DFT results

| Crystal | Symmetry | Method | Result | measured |
|---|---|---|---|---|
| wurtzite beryllium selenide | - | G0W0@r2SCAN (with r2SCAN's spin-orbit coupling added) | calculated minimum direct band gap (G0W0+SOC) 5.58 eV; calculated direct QP gap minus fundamental QP gap (G_0W_0, SOC included) 0.87 eV | - |
| ytterbium trialuminide | P63/mmc | r2SCAN | formation enthalpy -0.4 eV atom⁻¹ | YbAl3 (Pm-3m): formation enthalpy -130 kJ/mol (powder, direct calorimetry) |